Calculated properties

Crystal	Space group	System	Method	Remark	Result	experimental value
Bi2STe2	#166	2D sheet, 1 layer	r2SCAN+rVV10	-	electron affinity (EA) 4.4 eV	-
AlNb	#187	(11-20) slab, 10.3 Å film	rSCAN	doubtful: it includes the strain energy of another functional's geometry	surface energy γ 1.9 J/m2	-
1T-Se2Sn	-	2D sheet, 2 layers	PBE+D3	-	electron effective mass 0.31 mₑ	-
Co2GaSn	P4/mmm	-	GGA-PBE	-	lattice constant a 3.034 Å; lattice parameter c 6.039 Å; ρ 9.150 g/cm^3; mean distance to the closest neighbouring atom 2.593 Å; shortest interatomic distance 2.561 Å	-
HfSe4Ti	#7	Sb substitutional on Se (Sb_Se) (site 3 of 4), 1 in 16	r²SCAN	-	calculated occupied-unoccupied gap 0.000 eV	-
HgSTeZn	#156	(11-20) slab, 4.3 Å film	GGA-PBE	-	electron affinity (EA) 3.8 eV	-
PdSSe	#19	(0 1 0) slab, 5.8 Å film	GGA-PBEsol	-	electron affinity (EA) 4.7 eV	-
laurite (RuS2)	-	-	r²SCAN	-	lattice constant a 5.631 Å	a = 5.6 Å (pyrite, 298 K, X-ray diffraction)
Ge2HfN4	#9	O substitutional on N (O_N) (site 4 of 4), 1 in 16	r2SCAN+rVV10	-	calculated largest energy gap near the Fermi level 1.130 eV; calculated occupied-unoccupied gap 0.000 eV	-
N3TiZr2	#164	-	GGA-PBE	-	E_f -1.7 eV atom⁻¹	-
SnGeTe2	Cm	(010) surface, 6.4 Å film	GGA-PBE	-	surface energy γ 0.3 J/m2	-
InPb	#166	-	PET-MAD-S 1.6 (machine-learned potential)	-	E_f 0.0 eV atom⁻¹	InPb (alloy, Fm-3m): formation enthalpy = 2.594 kJ/mol (315 K, liquid tin solution calorimetry)
GaNbO4	C2/m	(001) surface, 12.6 Å film	r²SCAN	-	electron affinity (EA) 3.4 eV	-
Co3Ni2Si10	#71	-	GGA-PBE	-	E_f -0.4 eV atom⁻¹	-
HfSe8Sn3	#10	2D sheet, 2 layers	PBE+D3(BJ)	-	electron affinity (EA) 5.7 eV	-
r-Al2Ti	-	(0 0 1) slab, 12.1 Å film	GGA-PBE	-	density of states within about 0.2 eV of the Fermi energy 0.472 states/eV per atom	-
HfS2Se2Ti	#6	2D sheet, 2 layers	r2SCAN+rVV10	-	E_vac − E_VBM 5.7 eV	-
BaSrTi2O6	R3m	Cl substituting for O (6-fold site), 16.7% Cl	TPSS	-	calculated largest energy gap near the Fermi level 1.939 eV; calculated occupied-unoccupied gap 0.000 eV	BaSrTi2O6 (alloy, Pm-3m): band gap = 3.46 eV (film, optical absorption edge)
CdHgSTe	#115	neutral Te vacancy (V_Te) (next to 4 Hg), 32-atom cell, from the pure elements	GGA-PBE	-	ΔE_f 1.0 eV	-
Rb2SeBr3Cl3	R-3m	-	revPBE+D3	-	calculated E_g 2.1 eV	-
BiSSbTe2	#12	-	GGA-PBE	-	calculated E_g 0.4 eV	-
Ag2LiZn	#225	-	GGA-PBE	doubtful: the k-mesh, or the interpolation on it, may be too coarse	density of states within about 0.4 eV of the Fermi energy 0.318 states/eV per atom	-
AlAsIn2P2	#44	(1 0 0) slab, 4.2 Å film	GGA-PBE	-	mean distance to the closest neighbouring atom 2.412 Å; slab thickness d between the centres of the outermost atoms 2.902 Å; shortest interatomic distance 2.344 Å	-
CdSSeZn	#156	(11-20) slab, 4.0 Å film	GGA-PBEsol	-	surface energy γ 0.3 J/m2	-